Simulation summary

Compound & Space group & Case & Method & Remark & Cell volume per atom [Å^3/atom] & experiment \\
\hline
silicon carbide (SiC) & Imm2 & - & DFT-PBEsol & - & 11.2 & SiC (24-layer polytype, R3m): volume = 10.37 Å³/atom (diffraction) \\
ordered Ag2ZnSiSe1.5S2.5 & P1 & - & DFT-PBEsol & - & 21.4 & - \\
CrMoRu & Imma & - & HSE12s & - & 13.5 & - \\
BeCd4Se5 & I-4 & - & MACE-MPA-0 (machine-learned potential) & - & 26.9 & - \\
alpha-calcium fluoride & - & [110] axis strained uniaxially by +1% & r²SCAN+D4 & - & 13.4 & unstrained CaF2 (Fm-3m): volume = 13.59 Å³/atom (diffraction) \\
Ba2Mg3Ga & R-3m & - & mBEEF & - & 30.9 & - \\
LaPdZn2Si & Imm2 & - & r²SCAN+SOC & - & 18.8 & - \\
Cd3SeTe2 & C2/c & - & DFT-r2SCAN & - & 26.7 & - \\
ScMo5 & C2/m & at 3 GPa & DFT-r2SCAN & - & 16.0 & - \\
L12 AuPd3 & - & - & AM05 & - & 15.1 & - \\
ordered W0.25Mo0.75 & Immm & - & DFT-r2SCAN & - & 15.7 & - \\
TiRh2Zn & Pmmm & - & r²SCAN+SOC & - & 13.9 & - \\
MgTi2O4 & Cmcm & - & MACE-MPA-0 (machine-learned potential) & - & 10.1 & - \\
RhIrCu4 & P4/mmm & - & PET-OMAD-S (machine-learned potential) & - & 12.2 & - \\
CuZn2AlS4 & I-42m & - & DFT (LDA) & - & 18.2 & - \\
Cd2B & P-3m1 & - & SevenNet-0 (machine-learned potential) & doubtful: it relaxed to a cell whose proportions differ from the given one's by over 8% & 17.1 & - \\
Nb11Fe & Immm & - & SevenNet-0 (machine-learned potential) & - & 17.7 & - \\
Ti2CSb & P63/mmc & - & rev-vdW-DF2 & - & 14.9 & - \\
zircon-type lutetium orthovanadate & I41/amd & at 6 gigapascals & MS-PBEl & - & 12.6 & LuVO4 (I41/amd) at ambient pressure: volume = 12.80 Å³/atom (298 K, diffraction) \\
RhIn2 & Fm-3m & - & DFT-HSE06 & - & 21.0 & - \\
AuAsTe & Cm & - & optB88-vdW & - & 26.1 & - \\
LaTi2Zn & P4mm & - & DFT-PBEsol & - & 19.9 & - \\
AgTaCl6 & R-3 & - & PET-OMAD-S+D3(BJ) (machine-learned potential) & - & 22.6 & - \\
SrAgGa2Sn & Imm2 & - & DFT-PBEsol & - & 22.8 & - \\